Calculations on In3B2As4Sb [R3m, rhombohedral] with hybrid DFT (HSE06) (remark: doubtful: it includes the strain energy of another functional's geometry) yield a formation energy of 0.21 eV per atom.
With SevenNet-l3i5 (machine-learned potential), we obtain for Zr2Mo [P-3m1, trigonal] a formation energy of 0.05 eV per atom.
When Na2ZrO3 (C2/c) is measured, the formation enthalpy is -1686 kJ/mol (powder, 298.15 K, hydrofluoric-acid solution calorimetry). Calculations on sodium zirconate [C2/c, monoclinic] with r²SCAN+D3(BJ) yield a formation energy of -2.76 eV per atom.
With r²SCAN+D4, we obtain for Al3GaS2Se4 [Cm] (remark: doubtful: it includes the strain energy of another functional's geometry) a formation energy of -0.96 eV per atom.
Calculations on K4PtP2S8 [P-1, triclinic] with DFT (PBEsol) yield a formation energy of -0.87 eV per atom.
With optPBE-vdW, we obtain for BaPb2SnTe4 [P2/m, monoclinic] a formation energy of -0.74 eV per atom.
Calculations on KNa2CuO2 [I4/mmm, tetragonal] with DFT (PBEsol) yield a formation energy of -1.11 eV per atom.
With MS2, we obtain for Lu2PtO2 [I4/mmm] (remark: doubtful: it includes the strain energy of another functional's geometry) a formation energy of -2.56 eV per atom.
With DFT (LDA), we obtain for SrRhAl4Si2 [P4/mmm, tetragonal] a formation energy of -0.57 eV per atom.
Calculations on TaNbVN3 [Amm2, orthorhombic] with RPA@r²SCAN (remark: doubtful: it includes the strain energy of another functional's geometry) yield a formation energy of -1.18 eV per atom.
Calculations on Nb3W3AlSn [R3, rhombohedral] with optB86b-vdW yield a formation energy of -0.05 eV per atom.
With DFT (LDA), we obtain for ordered W0.25Mo0.75N [P-3m1, trigonal] a formation energy of -0.79 eV per atom.